At the LDA level, a (110) film of AlAs (about 12 Å thick, with Sb for the outermost As) shows an ionization potential of 5.0 eV. At the PBE+D4+U level, a (0 1 0) slab of Mg4ZnO5 [Immm] (8.4 Å thin film) shows an ionization potential of 5.1 eV. According to r2SCAN, a (11-20) slab of MgZnSSe [P3m1] (10.0 Å thin film) has an ionization potential of 6.3 eV. According to LDA, a 2D slab of W2S3Se [P2/m] (layer number N = 1) (remark: doubtful) has an ionization potential of 5.6 eV. At the rev-vdW-DF2 level, a 2D slab of 3R-WS2 [R3m] (5-layer) (remark: doubtful) shows an ionization potential of 5.1 eV. Experiment gives WS2 (R3m) an ionisation energy of 5.74 eV (film, 1 layer). At the PBE level, a (11-20) slab of Cu2InAlSe4 [P-3m1] (5.9 Å thin film) shows an ionization potential of 5.5 eV. According to r2SCAN+rVV10, a (11-20) slab of Ca3SSe2 [P-6m2] (10.2 Å thin film) has an ionization potential of 4.9 eV. At the PBE level, a (0 0 1) slab of tetragonal CaWO4 (5.8 Å thin film) shows an ionization potential of 7.5 eV. According to HSE06@PBE, a (1 0 0) slab of ZnSnO3 [C2/m] (6.3 Å thin film) has an ionization potential of 7.6 eV. According to PBE, a (0001) slab of 4H-Ge (H-capped slab of thickness 13.4 Å) has an ionization potential of 4.4 eV. At the PBE level, the (11-20) surface of Rb2PdC2 [P-3m1] (5.3 Å film) shows an ionization potential of 1.5 eV. According to HSE06@PBE, a (11-20) slab of InAlSb2 [R3m] (9.0 Å thin film) has an ionization potential of 5.0 eV. At the HSE06@PBE level, a (0 1 0) slab of orthorhombic CsPbBr3 [Pnma] (4.5 Å thin film) shows an ionization potential of 7.0 eV. Experimentally, CsPbBr3 (orthorhombic perovskite, Pnma) has an ionisation energy of 6.53 eV (film, UPS with fitted band onset). At the r2SCAN level, a (0 0 1) slab of wolframite InTaO4 (10.3 Å thin film) shows an ionization potential of 7.0 eV. According to PBE+D3(BJ), a sheet of AgInCl4 [C2/m] (1 layer) has an ionization potential of 6.6 eV. At the HSE06@PBE level, the (100) surface of Ga3PAs2 [I-4m2] (5.9 Å film) shows an ionization potential of 5.5 eV. According to PBEsol, a (0 0 1) slab of Si (H-capped slab of thickness 8.2 Å) has an ionization potential of 5.1 eV. According to PBE, the (010) surface of Al6P2As3Sb [Cm] (6.1 Å film) has an ionization potential of 5.3 eV. According to PBE, the (100) surface of Ga2AlSb3 [I-4m2] (4.4 Å film) has an ionization potential of 5.0 eV. At the HSE06@PBE level, a (0 0 1) slab of orthorhombic Ca3NAs (6.6 Å thin film) shows an ionization potential of 2.6 eV. According to PBEsol, a (0 0 1) slab of rock-salt PbTe (19.3 Å thin film) has an ionization potential of 4.6 eV. Measurements on PbTe (Fm-3m) find an ionisation energy of 5 eV (sum of gap and electron affinity). According to PBE+D3, a (1 1 0) slab of chalcopyrite CuAlS2 (3.8 Å thin film) has an ionization potential of 5.9 eV. At the LDA level, the (010) surface of Mg5ZnO6 [Cmmm] (12.7 Å film) shows an ionization potential of 4.7 eV. According to RPBE, a (0 0 1) slab of cotunnite PbF2 (7.8 Å thin film) has an ionization potential of 6.5 eV.